r2SCAN predicts that tetragonal mercurous fluoride (#139) has a cohesive energy of 2.01 eV per atom.
r²SCAN+D3 gives orthorhombic dysprosium orthoferrite (#62) (remark: 4f moments left out) a spin moment of Fe of 3.79 μB.
r2SCAN predicts that ThOS (P4/nmm) has an energy of formation of -3.36 eV/atom.
AM05 predicts that zircon-type lutetium phosphate (#141) has a volume of 11.6 Å³/atom. In experiments on LuPO4 (I41/amd), the volume is 11.45 Å³/atom (diffraction).
PBE0 gives rhombohedral beryllium silicate (#148) a calculated band gap of 8.67 eV. Experimentally, Be2SiO4 (R-3) has a band gap of 8.5 eV (single crystal, 300 K, estimate from VUV reflection and luminescence excitation spectra).
r2SCAN gives C15 Rh2Gd a lattice constant a of 7.536 Å. In experiments on it, a = 7.525 Å (MgCu2 type).
r2SCAN predicts that orthorhombic iridium(III) sulfide (#60) has an energy of formation of -0.51 eV/atom. As measured, Ir2S3 (Pbcn) has a formation enthalpy of -234 kJ/mol.
B3LYP predicts that LiBa4Ta3O12 (P63mc) has an electronic permittivity of 4.07.
HSE06 with spin-orbit coupling predicts that monoclinic Li2WO6Te (#14) (r2SCAN-optimized structure) has a calculated band gap of 4.80 eV.
r²SCAN0 gives hexagonal La2O3 (P-3m1) an isotropic shear modulus of 46.1 GPa, an isotropic Young's modulus of 123 GPa, an isotropic Poisson's ratio of 0.339, an elastic constant C11 of 225 GPa, an elastic constant C12 of 132 GPa and an elastic constant C13 of 88.5 GPa.
vdW-DF-cx predicts that B2 TiCo (Pm-3m) has an elastic constant C33 of 250 GPa, an elastic constant C44 of 65.6 GPa and an elastic constant C66 of 65.6 GPa. Experiment gives it a C44 of 68 GPa (rectangular parallelepiped resonance).
PBE+D3 gives fluorite-type Ga2Au an isotropic shear modulus of 16.8 GPa, an isotropic Young's modulus of 47.1 GPa, an isotropic Poisson's ratio of 0.402, an elastic constant C11 of 94.3 GPa, an elastic constant C12 of 73.5 GPa and an elastic constant C13 of 73.5 GPa.
PBE0 gives monoclinic Ta2K3AsS11 (#9) a lattice constant a of 14.469 Å, a lattice constant b of 12.934 Å, a lattice constant c of 9.691 Å and a cell angle β of 99.01 degrees.
r²SCANh predicts that chalcopyrite zinc tin arsenide has a calculated least direct gap of 0.82 eV. As measured, it has a band gap of 0.7 eV (polycrystal, thermal gap from Arrhenius slope of high-temperature conductivity).
r2SCAN gives B2 RhAl (Pm-3m) a lattice constant a of 2.978 Å. Measurements on RhAl (Pm-3m) find a = 2.986 Å (CsCl type).
r²SCANh gives Heusler GaHfNi2 an energy of formation of -0.57 eV/atom.
r²SCAN with independent particles and HSE06's gap gives NdScO3 (Pnma) (on the r2SCAN structure) an electronic permittivity of 4.13.
B3LYP predicts that cubic Sc2ZnS4 (#227) has a lattice constant a of 10.631 Å. In the lab, it shows a = 10.483 Å (spinel).
BEEF-vdW predicts that CsCeCdSe3 (Cmcm) has a spin moment of Ce of 1.03 μB.
B3LYP gives Heusler InMnNi2 a volume of 14.5 Å³/atom. As measured, it has a volume of 14.01 Å³/atom (diffraction).
HSE06 predicts that alpha-tin selenide has a calculated band gap of 1.16 eV. Measurements on SnSe (Pnma) find a band gap of 0.9 eV (Pnma, indirect).
G0W0 from HSE06 predicts that antifluorite sodium telluride (using the r2SCAN-rVV10 relaxed structure) has a calculated least direct gap of 4.11 eV.
PET-OMAD, Reuss's bound at 300 K, on a structure that the potential relaxed and DFT didn't predicts that chalcopyrite copper gallium diselenide (#122) has a bulk modulus of 64 GPa. Experiment gives CuGaSe2 (I-42d) a bulk modulus of 71 GPa (chalcopyrite).
r²SCAN+D3 predicts that alpha-sodium hexafluoroaluminate has a volume of 11.3 Å³/atom. In the lab, it shows a volume of 11.72 Å³/atom (diffraction).